formula & space group & case & method & remark & result & measured \\
\hline
CsHgBrICl & P2₁/m & - & PBEsol+D3 & - & hole mass (harmonic mean over directions) 1.425 m_e & - \\
CaPd₃B & P4mm & applied [001]–[110] shear of +1.5% & PET-OMat-S (machine-learned potential) & - & lowest optical phonon at the zone centre (negative if imaginary) 104.6 cm⁻¹ & - \\
Li₂BaI₄ & C2/m & - & r2SCAN & doubtful: two programs disagree under PBEsol & volume 42.6 Å³/atom & - \\
CuPd₃Ni₄ & R-3m & - & r2SCAN & - & net moment 0.50 μB/atom & - \\
SnZn₄Te₂Se₃ & Cm & - & r2SCAN & - & static permittivity 12.3 & - \\
Sc6AsPS4 & C2/m & - & SOGGA11 & - & density of states within about 0.4 eV of the Fermi level 0.443 states/eV per atom & - \\
cubic BaMoO₃ & - & +1% [001] uniaxial strain, lateral dimensions fixed & HSE06 & - & density of states within about 0.2 eV of the Fermi level 0.324 states/eV per atom; energy relative to the unstrained cell 0.945 meV/atom; uniaxial stress, positive in tension 2.377 GPa & - \\
V2Ni3 & I4/mmm & - & BEEF-vdW & - & lowest optical phonon at the zone centre (negative if imaginary) 121.1 cm⁻¹ & - \\
Ca₃SnSe₄ & Cmmm & - & LDA & doubtful & mean electron mass 0.43 m_e & - \\
Cs₃K₂AgSb₂ & R-3m & - & PBE0 & - & calculated smallest direct gap 2.577 eV & - \\
Ag₂CdGeTe₂Se₂ & C2 & (100) in-plane biaxial strain of +0.75% & evGW0@r2SCAN & - & calculated band gap 0.55 eV & - \\
Cs₃KH₄O₄ & P1 & - & PBEsol & doubtful: it relaxed to a cell whose proportions differ from the given one's by over 8% & volume 16.7 Å³/atom & - \\
HfTa2Pt2S10 & C2/m & +1.5% biaxial strain in the (100) plane & HSE06+D3(BJ) & - & calculated band gap 0.00 eV & - \\
MgYNi₂Bi₂ & P-3m1 & - & PET-OMat-S (machine-learned potential) & - & shear modulus (Hill average) 23.59 GPa; Young's modulus (Hill average) 64.07 GPa; elastic constant C11 125.9 GPa; elastic constant C12 73.22 GPa; elastic constant C13 49.22 GPa; elastic constant C33 96.58 GPa & - \\
CuYSn & P63mc & - & HSE06 & - & calculated band gap 0.00 eV & - \\
Ba₅Ta₄O₁₅ & P-3m1 & (0001) in-plane biaxial strain of +1% & HSEsol & - & calculated band gap 4.37 eV & Ba5Ta4O15 (P-3m1): band gap = 4.06 eV (undoped) \\
Mn2AlB2 MAB phase & Cmmm & - & r2SCAN & - & density of states within about 0.2 eV of the Fermi level 0.319 states/eV per atom; spin polarisation near the Fermi level 65.50 %; largest spin moment on one atom 0.534 μB & ordered moment = 0.71 μB (for Mn, at 1.6 K, by neutron diffraction) \\
Ca₃BeN₂O & P4/mmm & - & PBEsol & - & energy of formation -1.63 eV/atom & - \\
In₂GaSbAs₂ & Imm2 & - & r2SCAN0 & - & calculated band gap 1.20 eV & - \\
CaPdN & P4/mmm & - & PBEsol+DMFT & - & largest lasting moment of a d shell in the paramagnet 0.059 μB; largest instantaneous moment of a d shell 0.814 μB; mass enhancement of the quasiparticles 1.057 & - \\
AlGa3P4 & P3m1 & +3.6% shear strain between [0001] and [1-100] & GFN1-xTB (tight binding) & - & lowest optical phonon at the zone centre (negative if imaginary) 58.06 cm⁻¹ & - \\
TiSiO₄ & P2/c & - & PET-OMAD-S (machine-learned potential) & without LO-TO splitting & top optical phonon 836 cm-1 & - \\
C15 TiCr₂ & - & uniaxially strained by +1% along [111] & EV93 & - & density of states within about 0.2 eV of the Fermi level 0.523 states/eV per atom & - \\
InGeSbI₆ & P312 & - & r2SCAN & - & lowest optical phonon at the zone centre (negative if imaginary) 12.53 cm⁻¹; mean electronic relative permittivity 6.771; long-wavelength refractive index (mean over directions) 2.602 & - \\